DFT results

compound	space group	case	experiment	method	remark	result
gadolinium cobalt silicide (GdCo₂Si₂)	I4/mmm	uniaxial strain ε = -2.4% along [001]	unstrained GdCo2Si2 (tetragonal ThCr2Si2 type, I4/mmm): a = 3.911, c = 9.803 Å (powder X-ray diffraction)	DFT-PBE	-	unit-cell edge length a 3.923 Å; unit-cell parameter c 9.574 Å; density 7.465 g/cm^3; mean nearest-neighbour distance 2.429 Å; shortest Gd–X distance (X in the first shell) 3.038 Å; distance from Gd to its farthest first-shell neighbor 3.095 Å
C₃Ge₅Si₂	Cm	under 12 GPa pressure	-	DFT-r2SCAN	-	unit-cell edge length a 20.79 Å; unit cell dimension b 2.783 Å; unit-cell parameter c 4.537 Å; density 5.876 g/cm^3; mean nearest-neighbour distance 1.985 Å; shortest Ge–X distance (X in the first shell) 1.887 Å
zirconium titanium nitride (ZrTi₃N₄)	Cmmm	-1.6% (001) biaxial strain	-	DFT-r2SCAN	-	unit-cell edge length a 6.036 Å; unit cell dimension b 8.532 Å; unit-cell parameter c 3.104 Å; density 6.044 g/cm^3; mean nearest-neighbour distance 2.116 Å; shortest Ti–X distance (X in the first shell) 2.078 Å
Co2OTe	P3m1	-	-	DFT-PBEsol	-	unit-cell edge length a 3.419 Å; unit-cell parameter c 5.797 Å; density 7.399 g/cm^3; mean nearest-neighbour distance 2.007 Å; shortest O–X distance (X in the first shell) 1.826 Å; distance from O to its farthest first-shell neighbor 1.974 Å
Co22TlC6	Fm-3m	-	-	DFT-PBE	-	unit-cell edge length a 10.43 Å
vanadium iron chloride (VFeCl₆)	-	two-dimensional crystal	-	DFT-PBEsol	doubtful	unit-cell edge length a 5.959 Å
BaSrZr2O6	Pmm2	-1.5% uniaxial strain along [010]	-	DFT-PBEsol	-	unit-cell edge length a 4.167 Å; unit cell dimension b 8.181 Å; unit-cell parameter c 4.192 Å; density 5.849 g/cm^3; mean nearest-neighbour distance 2.198 Å; shortest Sr–X distance (X in the first shell) 2.692 Å
Ge₂IrNi₂PdSi₂	Pm	-1.5% (001) biaxial strain	-	DFT-PBEsol	-	unit-cell edge length a 5.247 Å; unit cell dimension b 3.405 Å; unit-cell parameter c 6.087 Å; density 9.426 g/cm^3; mean nearest-neighbour distance 2.341 Å; shortest Si–X distance (X in the first shell) 2.279 Å
Ni2Al5	R-3m	-	-	DFT (LDA)	-	unit-cell edge length a 2.791 Å; unit-cell parameter c 42.33 Å; density 4.402 g/cm^3; mean nearest-neighbour distance 2.473 Å; shortest Ni–X distance (X in the first shell) 2.415 Å; distance from Ni to its farthest first-shell neighbor 2.431 Å
MnSeTe₃Zn₃	Amm2	under 2 GPa pressure	-	DFT-PBEsol	-	unit-cell edge length a 4.210 Å; unit cell dimension b 8.303 Å; unit-cell parameter c 11.85 Å; density 5.714 g/cm^3; mean nearest-neighbour distance 2.513 Å; shortest Te–X distance (X in the first shell) 2.569 Å
Al₂Cs₂O₃S	R3̄m	+0.75% (0001) biaxial strain	-	DFT-PBE	-	unit-cell edge length a 5.882 Å; unit-cell parameter c 16.97 Å; density 3.917 g/cm^3; mean nearest-neighbour distance 2.266 Å; shortest S–X distance (X in the first shell) 2.368 Å; distance from S to its farthest first-shell neighbor 2.368 Å
WMoN2	Pmm2	+0.75% uniaxial strain along [100]	-	DFT-r2SCAN	-	unit-cell edge length a 2.882 Å; unit cell dimension b 2.864 Å; unit-cell parameter c 4.961 Å; density 12.48 g/cm^3; mean nearest-neighbour distance 2.172 Å; shortest W–X distance (X in the first shell) 2.153 Å
PSbScTa	P6̄m2	uniaxial strain ε = -1.2% along [11̄00]	-	DFT-PBEsol	-	unit-cell edge length a 3.633 Å; unit-cell parameter c 13.30 Å; density 8.204 g/cm^3; mean nearest-neighbour distance 2.587 Å; shortest Ta–X distance (X in the first shell) 2.467 Å; distance from Ta to its farthest first-shell neighbor 2.475 Å
hafnium titanium nitride (Hf₂TiN₃)	Immm	+0.8% (001) biaxial strain	-	DFT-PBE	-	unit-cell edge length a 3.183 Å; unit cell dimension b 4.489 Å; unit-cell parameter c 9.401 Å; density 11.05 g/cm^3; mean nearest-neighbour distance 2.223 Å; shortest Hf–X distance (X in the first shell) 2.219 Å
VSi5C6	P-4m2	-	-	DFT-PBEsol	-	unit-cell edge length a 3.090 Å; unit-cell parameter c 13.19 Å; density 3.472 g/cm^3; mean nearest-neighbour distance 1.889 Å; shortest V–X distance (X in the first shell) 1.932 Å; distance from V to its farthest first-shell neighbor 1.932 Å
tungsten molybdenum silicide (WMoSi₄)	C2/m	-	-	DFT-PBEsol	-	unit-cell edge length a 8.444 Å; unit cell dimension b 3.195 Å; unit-cell parameter c 6.390 Å; density 8.160 g/cm^3; mean nearest-neighbour distance 2.590 Å; β angle of the conventional unit cell 112.2 °
titanium palladium silicide (Ti₃PdSi₄)	Pm	-2% (001) biaxial strain	-	DFT-r2SCAN	-	unit-cell edge length a 4.841 Å; unit cell dimension b 3.595 Å; density 5.124 g/cm^3; mean nearest-neighbour distance 2.433 Å
Ga₂In₂SeTe₃	Pmm2	under 1.5 GPa pressure	-	DFT-PBEsol	-	unit-cell edge length a 4.113 Å; unit cell dimension b 5.903 Å; unit-cell parameter c 8.291 Å; density 6.854 g/cm^3; mean nearest-neighbour distance 2.855 Å; shortest Ga–X distance (X in the first shell) 2.771 Å
zirconium selenide (ZrSe₂)	P3̄m1	-	a = 3.77, c = 6.16 Å (1T), density 5.48 g/cm³ (hexagonal)	PBE+D3(BJ)	-	unit-cell edge length a 3.733 Å; unit-cell parameter c 6.018 Å; density 5.696 g/cm^3; mean nearest-neighbour distance 2.682 Å; shortest Se–X distance (X in the first shell) 2.682 Å; distance from Se to its farthest first-shell neighbor 2.682 Å
indium aluminum oxide (InAlO₃)	P6₃/mmc	under 6 GPa pressure	-	DFT-PBE	-	unit-cell edge length a 3.252 Å; unit-cell parameter c 11.91 Å; density 5.778 g/cm^3; mean nearest-neighbour distance 1.938 Å; shortest In–X distance (X in the first shell) 2.176 Å; distance from In to its farthest first-shell neighbor 2.176 Å
intermetallic MnFeNi₆	P4/mmm	-3% (001) biaxial strain	-	DFT-PBEsol	-	unit-cell edge length a 3.394 Å; unit-cell parameter c 7.231 Å; density 9.229 g/cm^3; mean nearest-neighbour distance 2.400 Å; shortest Ni–X distance (X in the first shell) 2.400 Å; distance from Ni to its farthest first-shell neighbor 2.497 Å
AgAsNiO₄	Cmcm	-	-	PBE+U	-	unit-cell edge length a 5.555 Å; unit cell dimension b 9.073 Å; unit-cell parameter c 6.838 Å
Cs2Sb2Ni2O7	P-3m1	-	-	PBE+U	-	unit-cell edge length a 5.903 Å; unit-cell parameter c 9.095 Å
cadmium carbide (CdC₁₂)	-	two-dimensional crystal	-	DFT-PBEsol	-	unit-cell edge length a 4.258 Å; mean nearest-neighbour distance 1.611 Å